First-principles data

Calculations on hexagonal chromium dinitride (space group P6$_{3}$/mmc) with r2SCAN, harmonic yield a lowest zone-center optical phonon frequency from r2SCAN (imaginary modes shown as negative) of 226 cm-1, a highest Γ-point phonon frequency without LO-TO splitting (r2SCAN) of 1201 cm-1, a r2SCAN frequency of the softest cell-doubling mode (imaginary shown as negative) of 146 cm-1, a phonon ω$_{min}$ (r2SCAN, negative if imaginary, else 0) of 0 cm-1, an upper limit of the r2SCAN phonon spectrum of 1201 cm-1 and an average phonon frequency ⟨ω⟩ calculated with r2SCAN of 610 cm-1.

With r2SCAN, harmonic, we obtain for scheelite zirconium orthogermanate a lowest zone-center optical phonon frequency from r2SCAN (imaginary modes shown as negative) of 169 cm-1, a highest Γ-point phonon frequency without LO-TO splitting (r2SCAN) of 794 cm-1, a r2SCAN frequency of the softest cell-doubling mode (imaginary shown as negative) of 93 cm-1, a phonon ω$_{min}$ (r2SCAN, negative if imaginary, else 0) of 0 cm-1, an upper limit of the r2SCAN phonon spectrum of 834 cm-1 and an average phonon frequency ⟨ω⟩ calculated with r2SCAN of 415 cm-1. Measurements on ZrGeO4 (I41/a) find a highest zone-centre phonon of 802 cm⁻¹ (powder, Raman spectroscopy).

Calculations on Sc5HfN5 (space group C2/m) (element: N) with r2SCAN, harmonic yield a lowest zone-center optical phonon frequency from r2SCAN (imaginary modes shown as negative) of 172 cm-1, a highest Γ-point phonon frequency without LO-TO splitting (r2SCAN) of 582 cm-1, a r2SCAN frequency of the softest cell-doubling mode (imaginary shown as negative) of 95 cm-1, a phonon ω$_{min}$ (r2SCAN, negative if imaginary, else 0) of 0 cm-1, an upper limit of the r2SCAN phonon spectrum of 619 cm-1 and an average phonon frequency ⟨ω⟩ calculated with r2SCAN of 355 cm-1.

Calculations on monoclinic Cu$_{8}$In$_{7}$SbSe$_{8}$S$_{8}$ (space group C2) with r2SCAN, harmonic yield a lowest zone-center optical phonon frequency from r2SCAN (imaginary modes shown as negative) of -29 cm-1, a highest Γ-point phonon frequency without LO-TO splitting (r2SCAN) of 305 cm-1, a r2SCAN frequency of the softest cell-doubling mode (imaginary shown as negative) of -31 cm-1, a phonon ω$_{min}$ (r2SCAN, negative if imaginary, else 0) of -31 cm-1 and an upper limit of the r2SCAN phonon spectrum of 311 cm-1.

Calculations on monoclinic Li$_{6}$Ba$_{2}$Mg (space group C2/m) with r2SCAN+rVV10, harmonic yield a lowest zone-center optical phonon frequency from r2SCAN (imaginary modes shown as negative) of 58 cm-1, a highest Γ-point phonon frequency without LO-TO splitting (r2SCAN) of 318 cm-1, a r2SCAN frequency of the softest cell-doubling mode (imaginary shown as negative) of 21 cm-1, a phonon ω$_{min}$ (r2SCAN, negative if imaginary, else 0) of 0 cm-1, an upper limit of the r2SCAN phonon spectrum of 318 cm-1 and an average phonon frequency ⟨ω⟩ calculated with r2SCAN of 164 cm-1.

With r2SCAN, harmonic, we obtain for cubic Pd$_{2}$ZrGa (space group Fm$\bar{3}$m) a lowest zone-center optical phonon frequency from r2SCAN (imaginary modes shown as negative) of 62 cm-1, a highest Γ-point phonon frequency without LO-TO splitting (r2SCAN) of 181 cm-1, a r2SCAN frequency of the softest cell-doubling mode (imaginary shown as negative) of 23 cm-1, a phonon ω$_{min}$ (r2SCAN, negative if imaginary, else 0) of -31 cm-1 and an upper limit of the r2SCAN phonon spectrum of 199 cm-1.

Calculations on orthorhombic YRhO$_{3}$ (space group Pnma) with r2SCAN, harmonic yield a lowest zone-center optical phonon frequency from r2SCAN (imaginary modes shown as negative) of 72 cm-1, a highest Γ-point phonon frequency without LO-TO splitting (r2SCAN) of 618 cm-1, a r2SCAN frequency of the softest cell-doubling mode (imaginary shown as negative) of 58 cm-1, a phonon ω$_{min}$ (r2SCAN, negative if imaginary, else 0) of 0 cm-1, an upper limit of the r2SCAN phonon spectrum of 655 cm-1 and an average phonon frequency ⟨ω⟩ calculated with r2SCAN of 352 cm-1.

With r2SCAN, harmonic, we obtain for orthorhombic YZr$_{2}$Sn (space group Cmcm) a lowest zone-center optical phonon frequency from r2SCAN (imaginary modes shown as negative) of 67 cm-1, a highest Γ-point phonon frequency without LO-TO splitting (r2SCAN) of 217 cm-1, a r2SCAN frequency of the softest cell-doubling mode (imaginary shown as negative) of 35 cm-1, a phonon ω$_{min}$ (r2SCAN, negative if imaginary, else 0) of 0 cm-1, an upper limit of the r2SCAN phonon spectrum of 217 cm-1 and an average phonon frequency ⟨ω⟩ calculated with r2SCAN of 134 cm-1.

With r2SCAN, harmonic, we obtain for tetragonal C3A (space group I4/mmm) (element: O) a lowest zone-center optical phonon frequency from r2SCAN (imaginary modes shown as negative) of 130 cm-1, a highest Γ-point phonon frequency without LO-TO splitting (r2SCAN) of 780 cm-1, a r2SCAN frequency of the softest cell-doubling mode (imaginary shown as negative) of 79 cm-1, a phonon ω$_{min}$ (r2SCAN, negative if imaginary, else 0) of 0 cm-1, an upper limit of the r2SCAN phonon spectrum of 826 cm-1 and an average phonon frequency ⟨ω⟩ calculated with r2SCAN of 377 cm-1.

With r2SCAN, harmonic, we obtain for orthorhombic La$_{2}$NiPt (space group Amm2) a lowest zone-center optical phonon frequency from r2SCAN (imaginary modes shown as negative) of 73 cm-1, a highest Γ-point phonon frequency without LO-TO splitting (r2SCAN) of 127 cm-1, a r2SCAN frequency of the softest cell-doubling mode (imaginary shown as negative) of 32 cm-1, a phonon ω$_{min}$ (r2SCAN, negative if imaginary, else 0) of 0 cm-1, an upper limit of the r2SCAN phonon spectrum of 154 cm-1 and an average phonon frequency ⟨ω⟩ calculated with r2SCAN of 85 cm-1.

Calculations on Bi3InS6 (space group P21/m) with r2SCAN+rVV10, harmonic yield a lowest zone-center optical phonon frequency from r2SCAN (imaginary modes shown as negative) of 21 cm-1, a highest Γ-point phonon frequency without LO-TO splitting (r2SCAN) of 315 cm-1, a r2SCAN frequency of the softest cell-doubling mode (imaginary shown as negative) of 13 cm-1, a phonon ω$_{min}$ (r2SCAN, negative if imaginary, else 0) of 0 cm-1, an upper limit of the r2SCAN phonon spectrum of 315 cm-1 and an average phonon frequency ⟨ω⟩ calculated with r2SCAN of 163 cm-1.

With r2SCAN, harmonic, we obtain for orthorhombic Os$_{5}$Pt (space group Cmmm) a lowest zone-center optical phonon frequency from r2SCAN (imaginary modes shown as negative) of 86 cm-1, a highest Γ-point phonon frequency without LO-TO splitting (r2SCAN) of 201 cm-1, a r2SCAN frequency of the softest cell-doubling mode (imaginary shown as negative) of 78 cm-1, a phonon ω$_{min}$ (r2SCAN, negative if imaginary, else 0) of 0 cm-1, an upper limit of the r2SCAN phonon spectrum of 201 cm-1 and an average phonon frequency ⟨ω⟩ calculated with r2SCAN of 143 cm-1.

Calculations on wurtzite-stannite Cu$_{2}$MgSiS$_{4}$ with r2SCAN, harmonic yield a lowest zone-center optical phonon frequency from r2SCAN (imaginary modes shown as negative) of 62 cm-1, a highest Γ-point phonon frequency without LO-TO splitting (r2SCAN) of 516 cm-1, a r2SCAN frequency of the softest cell-doubling mode (imaginary shown as negative) of 57 cm-1, a phonon ω$_{min}$ (r2SCAN, negative if imaginary, else 0) of 0 cm-1, an upper limit of the r2SCAN phonon spectrum of 550 cm-1 and an average phonon frequency ⟨ω⟩ calculated with r2SCAN of 246 cm-1.

Calculations on cubic pyrochlore yttrium digermanate with r2SCAN, harmonic yield a lowest zone-center optical phonon frequency from r2SCAN (imaginary modes shown as negative) of 84 cm-1, a highest Γ-point phonon frequency without LO-TO splitting (r2SCAN) of 753 cm-1, a r2SCAN frequency of the softest cell-doubling mode (imaginary shown as negative) of 86 cm-1, a phonon ω$_{min}$ (r2SCAN, negative if imaginary, else 0) of 0 cm-1, an upper limit of the r2SCAN phonon spectrum of 777 cm-1 and an average phonon frequency ⟨ω⟩ calculated with r2SCAN of 388 cm-1.

With r2SCAN, harmonic, we obtain for ZnRh2O4 (space group Fd-3m) (element: O) a lowest zone-center optical phonon frequency from r2SCAN (imaginary modes shown as negative) of 170 cm-1, a highest Γ-point phonon frequency without LO-TO splitting (r2SCAN) of 619 cm-1, a r2SCAN frequency of the softest cell-doubling mode (imaginary shown as negative) of 92 cm-1, a phonon ω$_{min}$ (r2SCAN, negative if imaginary, else 0) of 0 cm-1, an upper limit of the r2SCAN phonon spectrum of 628 cm-1 and an average phonon frequency ⟨ω⟩ calculated with r2SCAN of 385 cm-1.

Calculations on ZnSnBi2 (space group I-42d) with r2SCAN, harmonic yield a lowest zone-center optical phonon frequency from r2SCAN (imaginary modes shown as negative) of 31 cm-1, a highest Γ-point phonon frequency without LO-TO splitting (r2SCAN) of 169 cm-1, a r2SCAN frequency of the softest cell-doubling mode (imaginary shown as negative) of 26 cm-1, a phonon ω$_{min}$ (r2SCAN, negative if imaginary, else 0) of 0 cm-1, an upper limit of the r2SCAN phonon spectrum of 171 cm-1 and an average phonon frequency ⟨ω⟩ calculated with r2SCAN of 102 cm-1.

Calculations on monoclinic Pd$_{6}$Ag$_{3}$Te (space group P2$_{1}$/m) with r2SCAN, harmonic yield a lowest zone-center optical phonon frequency from r2SCAN (imaginary modes shown as negative) of 45 cm-1, a highest Γ-point phonon frequency without LO-TO splitting (r2SCAN) of 204 cm-1, a r2SCAN frequency of the softest cell-doubling mode (imaginary shown as negative) of 25 cm-1, a phonon ω$_{min}$ (r2SCAN, negative if imaginary, else 0) of 0 cm-1, an upper limit of the r2SCAN phonon spectrum of 208 cm-1 and an average phonon frequency ⟨ω⟩ calculated with r2SCAN of 122 cm-1.

With r2SCAN, harmonic, we obtain for Mg3BN3 (space group P63/mmc) a lowest zone-center optical phonon frequency from r2SCAN (imaginary modes shown as negative) of 52 cm-1, a highest Γ-point phonon frequency without LO-TO splitting (r2SCAN) of 1848 cm-1, a r2SCAN frequency of the softest cell-doubling mode (imaginary shown as negative) of 28 cm-1, a phonon ω$_{min}$ (r2SCAN, negative if imaginary, else 0) of -67 cm-1 and an upper limit of the r2SCAN phonon spectrum of 1848 cm-1.

With r2SCAN, harmonic, we obtain for trigonal Ba$_{6}$PtTi$_{5}$O$_{18}$ (space group P3m1) a lowest zone-center optical phonon frequency from r2SCAN (imaginary modes shown as negative) of 43 cm-1, a highest Γ-point phonon frequency without LO-TO splitting (r2SCAN) of 789 cm-1, a r2SCAN frequency of the softest cell-doubling mode (imaginary shown as negative) of 31 cm-1, a phonon ω$_{min}$ (r2SCAN, negative if imaginary, else 0) of 0 cm-1, an upper limit of the r2SCAN phonon spectrum of 789 cm-1 and an average phonon frequency ⟨ω⟩ calculated with r2SCAN of 317 cm-1.

Calculations on Hf2CuN (space group P63/mmc) with r2SCAN, harmonic yield a lowest zone-center optical phonon frequency from r2SCAN (imaginary modes shown as negative) of 35 cm-1, a highest Γ-point phonon frequency without LO-TO splitting (r2SCAN) of 501 cm-1, a r2SCAN frequency of the softest cell-doubling mode (imaginary shown as negative) of 24 cm-1, a phonon ω$_{min}$ (r2SCAN, negative if imaginary, else 0) of -31 cm-1 and an upper limit of the r2SCAN phonon spectrum of 523 cm-1.

Calculations on rhombohedral Zn$_{7}$Pd(O$_{2}$)$_{8}$ (space group R$\bar{3}$) with harmonic phonons (r2SCAN, with PBEsol+U's Born charges) yield a lowest zone-center optical phonon frequency from r2SCAN (imaginary modes shown as negative) of 125 cm-1, a highest Γ-point phonon frequency without LO-TO splitting (r2SCAN) of 872 cm-1, a r2SCAN frequency of the softest cell-doubling mode (imaginary shown as negative) of 90 cm-1, a phonon ω$_{min}$ (r2SCAN, negative if imaginary, else 0) of 0 cm-1, an upper limit of the r2SCAN phonon spectrum of 872 cm-1 and an average phonon frequency ⟨ω⟩ calculated with r2SCAN of 354 cm-1.

With r2SCAN, harmonic, we obtain for monoclinic Hf$_{2}$Ti$_{3}$Si$_{4}$ (space group P2$_{1}$/c) a lowest zone-center optical phonon frequency from r2SCAN (imaginary modes shown as negative) of 111 cm-1, a highest Γ-point phonon frequency without LO-TO splitting (r2SCAN) of 461 cm-1, a r2SCAN frequency of the softest cell-doubling mode (imaginary shown as negative) of 84 cm-1, a phonon ω$_{min}$ (r2SCAN, negative if imaginary, else 0) of 0 cm-1, an upper limit of the r2SCAN phonon spectrum of 461 cm-1 and an average phonon frequency ⟨ω⟩ calculated with r2SCAN of 262 cm-1.

With r2SCAN, harmonic, we obtain for anti-rutile dititanium nitride a lowest zone-center optical phonon frequency from r2SCAN (imaginary modes shown as negative) of 78 cm-1, a highest Γ-point phonon frequency without LO-TO splitting (r2SCAN) of 642 cm-1, a r2SCAN frequency of the softest cell-doubling mode (imaginary shown as negative) of 143 cm-1, a phonon ω$_{min}$ (r2SCAN, negative if imaginary, else 0) of 0 cm-1, an upper limit of the r2SCAN phonon spectrum of 642 cm-1 and an average phonon frequency ⟨ω⟩ calculated with r2SCAN of 360 cm-1.

Calculations on hexagonal MgPdAl (space group P6$_{3}$/mmc) with r2SCAN, harmonic yield a lowest zone-center optical phonon frequency from r2SCAN (imaginary modes shown as negative) of 25 cm-1, a highest Γ-point phonon frequency without LO-TO splitting (r2SCAN) of 365 cm-1, a r2SCAN frequency of the softest cell-doubling mode (imaginary shown as negative) of -45 cm-1, a phonon ω$_{min}$ (r2SCAN, negative if imaginary, else 0) of -45 cm-1 and an upper limit of the r2SCAN phonon spectrum of 381 cm-1.